First-principles data

Ga3RhO6 (R3) by r2SCAN+rVV10 → average volume per atom 9.8 Å³ per atom
ScIrSi2 (Pnma) by GGA-PBE → average volume per atom 15.4 Å³ per atom
MnInCrI6 (P-31c) by r2SCAN+U+rVV10 → average volume per atom 34.2 Å³ per atom
ErScIr4Si4 (P4mm) by GGA-PBE → average volume per atom 16.4 Å³ per atom
Ba2I6Pb (P-3, No. 147) by vdW-DF-cx → average volume per atom 39.8 Å³ per atom
Pt4Si4Sr (P42/nmc, No. 137) by r2SCAN meta-GGA → average volume per atom 17.0 Å³ per atom
L12 Ir3Zr by r2SCAN meta-GGA → average volume per atom 15.5 Å³ per atom; vs observed: volume 15.33 Å³/atom (diffraction)
Li3Lu (P63/mmc, No. 194) by r2SCAN meta-GGA → average volume per atom 22.6 Å³ per atom
BeP2RuV2 (P-4m2, No. 115) by r2SCAN+rVV10 → average volume per atom 11.8 Å³ per atom
Na2WTcO6 (P2/c) by r2SCAN+U → average volume per atom 11.3 Å³ per atom
KMn4AsS3 (I4mm) by r2SCAN meta-GGA → average volume per atom 21.9 Å³ per atom
As2CaIrRh (I-4m2, No. 119) by r2SCAN meta-GGA → average volume per atom 18.8 Å³ per atom
Fe2AlSi (Fm-3m) by r2SCAN meta-GGA → average volume per atom 10.7 Å³ per atom
SrMnIrO6 (P-31c) by r2SCAN meta-GGA → average volume per atom 13.3 Å³ per atom
ordered LuI1.5Cl1.5 (R3, No. 146) by r2SCAN+rVV10 → average volume per atom 45.9 Å³ per atom
BaMn2Sb2 (I4/mmm, No. 139) by r2SCAN+rVV10 → average volume per atom 27.6 Å³ per atom